When a 2D sheet of SnS2 is calculated with HSE, the theoretical lowest direct bandgap is 2.105 eV.
When Sc2InGaO6 (R3) (-2.25% uniaxial strain along [11-20]) is calculated with GGA-PBE, the theoretical lowest direct bandgap is 3.282 eV.
When cubic SnTl2Cl6 (No. 225) (+0.8% biaxial strain in the (110) plane) is calculated with HSE06@PBE, the theoretical lowest direct bandgap is 3.733 eV.
We ran HSE06@PBE on Pb2ZnS2Se (Cm) and found that its theoretical lowest direct bandgap is 1.570 eV.
When B1 SrTe is calculated with r²SCAN, the theoretical lowest direct bandgap is 2.895 eV. Experimentally, it has a smallest direct gap of 3.6 eV (optical spectroscopy).
We ran MS2 on ZnO (+3% biaxial strain in the (0001) plane) and found that its theoretical lowest direct bandgap is 0.775 eV. As measured, unstrained ZnO (wurtzite, P63mc) has a band gap of 3.37 eV (bulk).
When TiSi2O6 (C2) (+1.6% uniaxial strain along [010]) is calculated with HSEsol, the theoretical lowest direct bandgap is 6.111 eV.
We ran r²SCAN on a 2D sheet of InS (+3% biaxial strain in its plane) and found that its theoretical lowest direct bandgap is 1.952 eV.
We ran r²SCAN+D3(BJ) on Zn3S2Se (P3m1) (P3m1 order with 17% unlike pairs) and found that its theoretical lowest direct bandgap is 2.075 eV.
When LaY4N5 (R-3m) (+1% biaxial strain in the (0001) plane) is calculated with r²SCAN, the theoretical lowest direct bandgap is 0.802 eV.
When PbCdSeTe (R3m) is calculated with HSE, the theoretical lowest direct bandgap is 1.256 eV.
When zincblende LiBr is calculated with PBE0, the theoretical lowest direct bandgap is 6.936 eV. Experimentally, LiBr (Fm-3m) has a band gap of 7.6 eV.
We ran GW (G0W0 from PBEsol) on rhombohedral Al2BiScO6 (No. 146) (remark: doubtful: the step to a band edge, which was taken from another method's bands, may not hold here) and found that its theoretical lowest direct bandgap is 4.490 eV.
We ran PBE0@PBE on W3MoS6Te2 (Pm) (-0.75% biaxial strain in the (001) plane) and found that its theoretical lowest direct bandgap is 2.498 eV.
When tetragonal ZrHfBaSrO6 (No. 123) is calculated with GGA-PBEsol, the theoretical lowest direct bandgap is 3.553 eV.
We ran HSE03 on hexagonal BN (No. 194) (+2.4% biaxial strain in the (0001) plane) and found that its theoretical lowest direct bandgap is 4.487 eV. Measurements on BN (hexagonal (h-BN), P63/mmc) find a smallest direct gap of 6.45 eV (film, doped, 300 K, photocurrent excitation spectroscopy).